Simulation summary

cobalt(II) telluride (P6_3/mmc, hexagonal), (0001) in-plane biaxial strain of -0.75% / DFT (PBE) (remark: without LO-TO splitting) / top optical phonon 219 cm-1
ordered Cd0.5Zn0.5Te (P3m1, trigonal) / PBE+D3 (remark: without LO-TO splitting) / top optical phonon 192 cm-1
wurtzite gallium nitride (P6_3mc, hexagonal) / DFT (PBE) (remark: without LO-TO splitting) / top optical phonon 656 cm-1; vs measured: highest zone-centre phonon 692 cm⁻¹ (300 K, inelastic x-ray scattering)
vacancy-ordered double perovskite cesium tin(IV) iodide, +2% [001] uniaxial strain / PET-OMAD-S (machine-learned potential) (remark: without LO-TO splitting) / top optical phonon 160 cm-1
Ba2 Hf3 O9 Sr1 (P4/mmm, tetragonal) / MACE-MPA-0 (machine-learned potential) (remark: without LO-TO splitting) / top optical phonon 785 cm-1
strontium zirconate (Pm-3m, cubic), at the lattice parameters of SrTiO3 / PET-OMAD-S+D3(BJ) (machine-learned potential) (remark: without LO-TO splitting) / top optical phonon 867 cm-1
ordered Cd0.5Hg0.5Te (P3m1, trigonal), pressure: 1 GPa / MACE-MPA-0+D3(BJ) (machine-learned potential) (remark: without LO-TO splitting) / top optical phonon 144 cm-1
MoSSe (P63mc), +0.8% biaxial strain in the (0001) plane / GFN1-xTB (tight binding) (remark: doubtful: it relaxed to a cell whose proportions differ from the given one's by over 8%; without LO-TO splitting) / top optical phonon 362 cm-1; vs measured: MoSSe (Janus 2H-type monolayer, P3m1): highest zone-centre phonon 441 cm⁻¹ (monolayer, 298 K, Raman)
Au1 S2 Sb1 (P4mm, tetragonal) / PBE+D3(BJ) (remark: without LO-TO splitting) / top optical phonon 319 cm-1
C1 O6 Si1 Sr2 (R32, rhombohedral), (0001) in-plane biaxial strain of +2% / PET-OMat-S (machine-learned potential) (remark: without LO-TO splitting) / top optical phonon 1336 cm-1
iron monoaluminide (Pm-3m, cubic), (001) in-plane biaxial strain of +1.2% / DFT (PBE) (remark: without LO-TO splitting) / top optical phonon 341 cm-1
ordered Si0.75Sn0.25 (P-4m2, tetragonal), +1.6% equibiaxial strain in (001), other strain components zero / MACE-MPA-0 (machine-learned potential) (remark: without LO-TO splitting) / top optical phonon 385 cm-1